Q: What does PBE give for RhCo (P-6m2, No. 187)?
A: The lattice constant a is 2.658 Å and the lattice constant c is 4.203 Å.

Task: estimate the PBEsol result for a Mo substitutional on Ta (MoTa) in Ba2RuTaO6 (Fm-3m, No. 225) (1 in 4).
Answer: lattice constant a 8.031 Å, mean distance from the doped site to its 6 nearest neighbours 1.968 Å and change in volume per atom -0.646 %

Q: What does PBE give for W substituting for Mo in WC-type MoN (P-6m2) (25% W)?
A: The lattice constant a is 2.874 Å, the lattice constant c is 2.865 Å, the mean distance from the doped site to its 6 nearest neighbours is 2.180 Å and the change in volume per atom is 0.512 %.

Task: estimate the PBEsol result for a Cu substitutional on Ni (CuNi) in FeNiB2 (I-4m2, No. 119) (10% Cu).
Answer: lattice constant a 2.932 Å, lattice constant c 14.54 Å, mean distance from the doped site to its 7 nearest neighbours 2.214 Å and change in volume per atom 0.456 %

Q: What does PBEsol give for ordered Mg0.5Zn0.5O (P-4m2, No. 115)?
A: The lattice constant a is 3.248 Å, the lattice constant c is 4.482 Å, the density is 4.274 g/cm³, the mean distance to the nearest neighbour is 1.971 Å and the mean distance from Zn to its 4 nearest neighbours is 1.978 Å.

Q: What does PBEsol give for Ni2AsBi (P-6m2, No. 187)?
A: The lattice constant a is 3.808 Å and the lattice constant c is 5.226 Å.

Q: What does LDA give for a Te substitutional on Br (TeBr) in ordered CsCl0.75Br0.25 (Pmmm, No. 47) (1 in 4)?
A: The lattice constant a is 3.988 Å, the lattice constant b is 5.765 Å, the lattice constant c is 11.50 Å, the mean distance from the doped site to its 8 nearest neighbours is 3.632 Å and the change in volume per atom is 1.636 %.

Task: estimate the r2SCAN result for Ge substituting for Sb in PbSb2O6-type CaSb2O6 (P-31m) (1 in 16).
Answer: lattice constant a 5.242 Å, lattice constant c 5.026 Å, mean distance from the doped site to its 6 nearest neighbours 1.906 Å and change in volume per atom -0.694 %

Task: estimate the PBEsol result for TiW2CN2 (P-6m2).
Answer: lattice constant a 2.866 Å, lattice constant c 8.368 Å, density 12.71 g/cm³, mean distance to the nearest neighbour 2.153 Å and shortest distance between two atoms 2.143 Å

Task: estimate the LDA result for rocksalt HfN.
Answer: lattice constant a 4.464 Å
In experiments on HfN (Fm-3m), a = 4.521 Å (rocksalt, diffraction).

Task: estimate the r2SCAN result for TaNb2P3 (Fdd2, No. 43).
Answer: lattice constant a 4.713 Å, lattice constant b 14.14 Å and lattice constant c 11.43 Å

Q: What does PBE+D3(BJ) give for HfSSe (C2/m, No. 12)?
A: The lattice constant a is 13.44 Å, the lattice constant b is 3.656 Å, the lattice constant c is 6.321 Å, the density is 6.959 g/cm³, the mean distance to the nearest neighbour is 2.579 Å and the β of the conventional cell is 117.1 °.

Q: What does PBE+D3(BJ) give for AsNbS4 (Cm, No. 8)?
A: The lattice constant a is 11.96 Å, the lattice constant b is 3.378 Å, the lattice constant c is 6.041 Å, the density is 4.096 g/cm³, the mean distance to the nearest neighbour is 2.389 Å and the β of the conventional cell is 100.4 °.

Task: estimate the PBE+D3(BJ) result for an I substitutional on Se (ISe) in TaPt2S4Se2 (P-3m1, No. 164) (1 in 8).
Answer: lattice constant a 3.552 Å, lattice constant c 16.04 Å, mean distance from the doped site to its 3 nearest neighbours 2.725 Å and change in volume per atom 1.849 %

Q: What does r2SCAN give for ZnSnO3 (R32, No. 155)?
A: The lattice constant a is 5.274 Å and the lattice constant c is 14.24 Å.

Task: estimate the r2SCAN result for Se substituting for P in Al3PAsSb (P3m1) (1 in 4).
Answer: lattice constant a 4.117 Å, lattice constant c 9.975 Å, mean distance from the doped site to its 4 nearest neighbours 2.602 Å and change in volume per atom 1.210 %

Task: estimate the r2SCAN result for a Cl substitutional on O (ClO) (site 1 of 2) in ScCu2InO4 (P-3m1, No. 164) (1 in 16).
Answer: lattice constant a 3.314 Å, lattice constant c 11.55 Å, mean distance from the doped site to its nearest neighbour 2.253 Å and change in volume per atom 3.145 %

Q: What does PBEsol give for a (010) film of Pd3P (about 7 Å thick)?
A: The lattice constant a is 5.131 Å, the lattice constant b is 6.022 Å, the mean distance to the nearest neighbour is 2.283 Å and the height between the outermost atoms is 5.990 Å.

Q: What does PBE give for Ni2Ge (Pnma, No. 62)?
A: The lattice constant a is 5.159 Å, the lattice constant b is 3.838 Å, the lattice constant c is 7.274 Å, the density is 8.762 g/cm³, the mean distance to the nearest neighbour is 2.393 Å and the shortest distance between two atoms is 2.375 Å.

Task: estimate the LDA result for Os substituting for Ru in EuRu4P12 (Im-3) (1 in 8).
Answer: lattice constant a 7.976 Å, mean distance from the doped site to its 6 nearest neighbours 2.336 Å and change in volume per atom 0.198 %

Q: What does r2SCAN give for HfTaNbC3 (I4mm, No. 107)?
A: The lattice constant a is 3.200 Å, the lattice constant c is 13.55 Å, the density is 11.69 g/cm³, the mean distance to the nearest neighbour is 2.236 Å and the shortest distance between two atoms is 2.218 Å.

Q: What does PBE+D3(BJ) give for a B substitutional on Be (BBe) in BeBr2 (C2/c, No. 15) (1 in 10)?
A: The lattice constant a is 7.763 Å, the lattice constant b is 10.33 Å, the lattice constant c is 5.545 Å, the mean distance from the doped site to its 4 nearest neighbours is 2.233 Å and the change in volume per atom is 0.983 %.

Task: estimate the PBE result for a (110) film of InSb (about 9 Å thick).
Answer: lattice constant a 4.692 Å, lattice constant b 6.636 Å, mean distance to the nearest neighbour 2.858 Å and height between the outermost atoms 7.659 Å

Task: estimate the PBE result for orthorhombic CrB.
Answer: lattice constant a 2.924 Å, lattice constant b 7.835 Å, lattice constant c 2.913 Å, density 6.250 g/cm³, mean distance to the nearest neighbour 1.966 Å and shortest distance between two atoms 1.773 Å
Measurements on it find a = 2.967, b = 7.853, c = 2.927 Å (polycrystal, X-ray diffraction, on the paper's own axes) and a density of 6.2 g/cm³ (single crystal).

Task: estimate the PBEsol result for a B substitutional on C (B(C)) (next to 6 V) in V3WC4 (Pm-3m, No. 221) (25% B).
Answer: lattice constant a 4.214 Å, mean distance from the doped site to its 6 nearest neighbours 2.107 Å and change in volume per atom 1.663 %

Task: estimate the r2SCAN result for HfRuP (P31m, No. 157).
Answer: lattice constant a 6.388 Å and lattice constant c 3.780 Å

Task: estimate the r2SCAN result for RuVCN (P3m1).
Answer: lattice constant a 2.823 Å and lattice constant c 10.79 Å

Task: estimate the PBE result for MgCd2Zn3O6 (R3, No. 146).
Answer: lattice constant a 5.904 Å and lattice constant c 16.44 Å

Task: estimate the PBEsol result for an In substitutional on Zn (InZn) (site 3 of 3) in ordered Mg0.4Zn0.6Te (Cm, No. 8) (1 in 9).
Answer: lattice constant a 7.672 Å, lattice constant b 4.428 Å, lattice constant c 18.27 Å, mean distance from the doped site to its 4 nearest neighbours 2.899 Å and change in volume per atom 2.560 %

Task: estimate the PBE result for HfNbN2 (P3m1, No. 156).
Answer: lattice constant a 3.051 Å and lattice constant c 5.559 Å

Q: What does rev-vdW-DF2 give for WMo3Se2Te6 (P3m1, No. 156)?
A: The lattice constant a is 3.474 Å and the lattice constant c is 27.63 Å.

Task: estimate the PBE result for a Ni substitutional on Ir (NiIr) in IrCuAl4 (I422, No. 97) (1 in 4).
Answer: lattice constant a 6.052 Å, lattice constant c 4.969 Å, mean distance from the doped site to its 10 nearest neighbours 2.525 Å and change in volume per atom -1.571 %